Simulation summary

With r2SCAN meta-GGA, we obtain for CaGeO4 (P212121) an average volume per atom of 12.0 Å^3/atom. With r2SCAN+rVV10, we obtain for LaAlSiS5 (Pbca) an average volume per atom of 22.3 Å^3/atom. Calculations on Fe11O16 (iron oxide) (Cm) with r2SCAN+U yield an average volume per atom of 11.2 Å^3/atom. With r2SCAN meta-GGA, we obtain for Cu12Fe17RuO40 (copper iron ruthenium oxide) (C2/m) an average volume per atom of 10.5 Å^3/atom. With DFT (PBEsol), we obtain for NiCoSe4 (nickel cobalt selenide) (P21/c) an average volume per atom of 16.1 Å^3/atom. With r2SCAN meta-GGA, we obtain for La3ScGe3 (lanthanum scandium germanide) (Pnma) an average volume per atom of 26.4 Å^3/atom. With r2SCAN meta-GGA, we obtain for Ta2NbCo9 (R-3m) an average volume per atom of 11.9 Å^3/atom. With r2SCAN meta-GGA, we obtain for Ba7Ir2O12(O2) (C2) an average volume per atom of 16.7 Å^3/atom. Calculations on MgSb4Te4 (P-3m1) with r2SCAN+rVV10 yield an average volume per atom of 31.1 Å^3/atom. Calculations on intermetallic Ti3CrSn8 (C2) with r2SCAN meta-GGA yield an average volume per atom of 22.0 Å^3/atom. Calculations on AuAlWO6 (gold aluminum tungsten oxide) (P2/c) with r2SCAN meta-GGA yield an average volume per atom of 12.8 Å^3/atom. Calculations on YBiCoO6 (yttrium bismuth cobalt oxide) (Pna21) with r2SCAN+U+rVV10 yield an average volume per atom of 11.7 Å^3/atom. With r2SCAN meta-GGA, we obtain for BeW2N4 (R3m) an average volume per atom of 9.2 Å^3/atom. Calculations on lead(II) titanate (P2/c) with r2SCANh yield an average volume per atom of 16.9 Å^3/atom. In experiments on PbTiO3 (P4mm), the volume is 12.66 Å³/atom (90 K, diffraction). Calculations on LaMnAlO4 (P1) with r2SCAN+U yield an average volume per atom of 11.3 Å^3/atom. With r2SCAN+U, we obtain for CaScGaO4 (calcium scandium gallium oxide) (P21/c) (non-spin-polarized) an average volume per atom of 11.5 Å^3/atom.